DFT-PBEsol predicts that thallium bismuth ditelluride (C2/m, monoclinic) has a Debye temperature derived from elastic moduli of 163.2 K.
DFT-r2SCAN gives ruthenium monoaluminide (P3m1, trigonal) (keeping the AgAl lattice) an ab-plane ρ × λ of 11.66 10⁻¹⁶ Ω m² and a c-axis resistivity–mean free path product of 26.39 10⁻¹⁶ Ω m².
DFT-PBEsol predicts that alpha-cristobalite silicon dioxide (P41212, tetragonal) has a B0 of 14 GPa. As measured, SiO2 (P41212) has a bulk modulus of 11.5 GPa (single crystal, X-ray diffraction under pressure).
DFT-PBEsol predicts that cubic strontium difluoride (Fm-3m, cubic) has a lattice constant a of 5.767 Å, a mass per unit volume of 4.349 g/cm^3, an avg. NN distance rNN of 2.497 Å and a mean separation ⟨d⟩ between strontium and its 8 closest neighbors of 2.497 Å. Experiment gives SrF2 (Fm-3m) a = 5.8 Å (diffraction) and a density of 4.24 g/cm³ (theoretical full density).
PET-OMAD-S (machine-learned potential) gives NaCl-type lutetium mononitride a B0 of 154 GPa.
DFT (LDA) gives macedonite (lead titanium oxide) a reciprocal of the direction-averaged inverse hole effective mass of 0.427 m0.
DFT-PBEsol predicts that Mo3Ru2Al (P4/mmm) has a B0 of 245 GPa.
DFT-PBEsol gives ZrMo (Pm-3m, cubic) a mass per unit volume of 8.655 g/cm^3, an avg. NN distance rNN of 2.857 Å, a lattice constant a of 3.299 Å and an average nearest-neighbor distance at the 8-coordinate Zr site of 2.857 Å.
DFT-PBEsol predicts that WMoC (I-4m2, tetragonal) has a mean atomic volume of 12.1 Å^3/atom.
DFT-PBEsol gives YTaS4 (P2/c, monoclinic) an E_f of -1.40 eV/atom.
DFT-r2SCAN gives TiTaMoAl (P4mm, tetragonal) an ab-plane ρ × λ of 21.97 10⁻¹⁶ Ω m², a Poisson's ratio (Voigt–Reuss–Hill average) of 0.294, a longitudinal wave velocity of the polycrystalline aggregate of 5.550 km/s, a transverse elastic wave velocity in the polycrystal of 2.996 km/s and a Debye temperature derived from elastic moduli of 392.1 K.
DFT-PBEsol predicts that NaCl-type silver(I) chloride (NaCl-type starting structure) has a longitudinal wave velocity of the polycrystalline aggregate of 3.381 km/s, a transverse elastic wave velocity in the polycrystal of 1.153 km/s and a Debye temperature derived from elastic moduli of 143.2 K. Experiment gives it a longitudinal speed of sound of 3.132 km/s (rock salt, 293 K, Hill average of single-crystal constants, ultrasonic pulse), a transverse speed of sound of 1.206 km/s (rock salt, 300 K, Hill average of single-crystal constants, ultrasonic pulse) and a Debye temperature of 183 K.